How well do first-principles methods describe NiTa2O6 (P42/mnm)?

Static dielectric constant
- calculated, r²SCAN, with HSE06's ε∞: 29.5
- calculated, BLYP: 36.1
- calculated, revPBE: 36.6
- calculated, DFT-PBE: 34
- calculated, HSEsol: 27.2
- calculated, r²SCAN+D3, with HSE06's ε∞: 28.8
- calculated, PBE+D3: 32.4
- calculated, PBE+U: 33.8
- calculated, r²SCAN+D4, with HSE06's ε∞: 29
- calculated, DFT-PBEsol: 31.4
- calculated, PBEsol+U: 30.6
- calculated, RPBE: 37.8
- calculated, DFT (LDA): 30.3
- calculated, r²SCAN+U, with HSE06's ε∞: 29.6
- lab: 25 (ceramic, microwave frequency)

Lattice constant a
- calculated, vdW-DF3-opt2: 4.742 Å
- calculated, vdW-DF-cx: 4.733 Å
- calculated, DFT-HSE06: 4.73 Å
- calculated, PBE0: 4.728 Å
- calculated, BLYP: 4.826 Å
- calculated, revPBE: 4.816 Å
- calculated, r²SCAN+D3: 4.715 Å
- calculated, DFT-r2SCAN: 4.731 Å
- calculated, DFT (LDA): 4.678 Å
- calculated, DFT-PBEsol: 4.726 Å
- calculated, r²SCAN+U: 4.73 Å
- calculated, PBE+D3: 4.753 Å
- calculated, r²SCAN0: 4.701 Å
- calculated, DFT-PBE: 4.784 Å
- lab: 4.722 Å (tri-rutile, powder, diffraction)
- lab: 4.716 Å (50 K, neutron powder diffraction)
- lab: 4.7 Å (trirutile)
- lab: 4.71 Å (tetragonal, FeTa2O6 type)

Lattice constant c
- calculated, HSEsol: 9.034 Å
- calculated, r²SCAN+rVV10: 9.071 Å
- calculated, vdW-DF3-opt2: 9.078 Å
- calculated, DFT-r2SCAN: 9.101 Å
- calculated, MS2: 9.049 Å
- calculated, DFT-PBEsol: 8.998 Å
- calculated, PBE+D3: 9.079 Å
- calculated, optB86b-vdW: 9.079 Å
- calculated, DFT-HSE06: 9.101 Å
- calculated, r²SCAN+D3: 9.073 Å
- calculated, DFT (LDA): 8.921 Å
- calculated, DFT-PBE: 9.113 Å
- calculated, PBE0: 9.103 Å
- calculated, BLYP: 9.211 Å
- lab: 9.1 Å (trirutile)

Curie-Weiss temperature
- calculated, r²SCAN+U: -14 K
- lab: -32 K (from the magnetic susceptibility, on a powder)

Volume
- calculated, DFT-HSE06: 11.31 Å³/atom
- calculated, PET-OMat-S (machine-learned potential): 11.66 Å³/atom
- calculated, DFT-PBEsol: 11.17 Å³/atom
- calculated, vdW-DF-cx: 11.25 Å³/atom
- calculated, SevenNet-0 (machine-learned potential): 11.66 Å³/atom
- calculated, AM05: 11.21 Å³/atom
- calculated, DFT-PBE: 11.58 Å³/atom
- calculated, HSEsol: 11.05 Å³/atom
- calculated, DFT-r2SCAN: 11.28 Å³/atom
- calculated, PBE0: 11.31 Å³/atom
- calculated, BLYP: 11.92 Å³/atom
- calculated, rev-vdW-DF2: 11.38 Å³/atom
- calculated, vdW-DF3-opt2: 11.34 Å³/atom
- calculated, DFT (LDA): 10.85 Å³/atom
- lab: 11.33 Å³/atom (diffraction)